## B1 N2 O3 Y3 (space group P-6m2, #187)
r2SCAN results
net magnetic moment: 0.00 μB per atom

## Cr1 Mo1 O3 (space group R-3, #148)
r²SCAN+U results
shear modulus: 90 GPa
Young's modulus: 236 GPa

## Sb1 Te5 (space group P2/m, #10)
optB86b-vdW results
formation energy: -0.01 eV per atom

## Bi15 Ca38 Mn7 N15 (space group P4/mmm, #123)
r²SCAN+rVV10 results
volume: 21.8 Å³ per atom

## Ba1 Nb5 O8 (space group P4/m, #83)
r2SCAN results
bulk modulus: 187 GPa

## Al4 Ni3 O12 Y1 (space group Im-3, #204)
r2SCAN results
density: 5.25 g/cm³
energy above competing phases: 53 meV/atom
cohesive energy: 5.83 eV/atom

## Ac1 Fe2 Ge2 (space group I4/mmm, #139)
r2SCAN results
density: 8.20 g/cm³
cohesive energy: 4.49 eV/atom
states at Fermi level: 0.534 per eV per atom

## Mn16 Nb7 Sn8 Ta1 (space group Fm-3m, #225), double counting: fixed, bands: r2scan, kelvin: 600
r²SCAN+DMFT at 600 K with a fixed double counting, paramagnetic results
largest instantaneous local moment along one axis by DMFT: 2.22 μB

## B3 N3 Sb2 Te3 (space group P321, #150)
r2SCAN results
shear modulus: 26 GPa
Young's modulus: 65 GPa

## Ga2 Mg1 O6 Ti1 (space group P2/c, #13)
r²SCAN+rVV10 results
density: 4.93 g/cm³
energy above competing phases: 31 meV/atom
cohesive energy: 5.69 eV/atom

## Mg2 O4 S2 (space group P2221, #17)
r²SCAN+rVV10 results
calculated least direct gap: 3.24 eV

## Nb6Mn6Ge3SiBAs (space group P3)
r2SCAN results
bulk modulus: 162 GPa

## O4 Sb1 Se1 V1 (space group P4/nmm, #129)
r²SCAN+U+rVV10 results
remark: the magnetic order is undecided
largest atomic moment: 0.11 μB
magnetisation: 0.01 T
size of the spin polarisation at Fermi level: 38 %

## Bi1 Ni3 O6 (space group P212121, #19)
r²SCAN+U+rVV10 results
density: 7.64 g/cm³
energy above competing phases: 67 meV/atom
states at Fermi level: 0.20 per eV per atom

## Cr2 Ni1 O6 Zr1 (space group P-1, #2)
r²SCAN+U+rVV10 results
net magnetic moment: 0.00 μB per atom

## Al3 Se6 Y1 (space group P2, #3)
r²SCAN+rVV10 results
density: 4.21 g/cm³
energy above competing phases: 35 meV/atom
cohesive energy: 4.44 eV/atom

## Cu1 N3 Si2 (space group Cmc21, #36)
r2SCAN results
shear modulus: 103 GPa
Young's modulus: 248 GPa

## Be1 Mn1 Pd1 (space group P4/mmm, #123)
r2SCAN results
shear modulus: 76 GPa
Young's modulus: 192 GPa

## Fr2AgInF6 (space group Fm-3m)
r²SCANh results
calculated band gap: 3.77 eV

## Mg1 Mn7 O12 (space group Pa-3, #205)
r²SCAN+U results
volume: 10.4 Å³ per atom

## lithium fluoride (LiF) (space group P42/mnm, #136)
r2SCAN results
volume: 10.3 Å³ per atom
observed: LiF (Fm-3m): volume = 8.17 Å³/atom (diffraction)

## Hf1 Sn3 Ta2 (space group Fmmm, #69)
r2SCAN results
volume: 21.2 Å³ per atom

## As2 Mg1 O8 Sn1 (space group C2/m, #12)
r2SCAN results
formation energy: -1.76 eV per atom

## bismuth trioxide (Bi2O3) (space group C2/c, #15)
r2SCAN results
formation energy: -1.19 eV per atom
observed: Bi2O3 (P21/c): formation enthalpy = -573.9 kJ/mol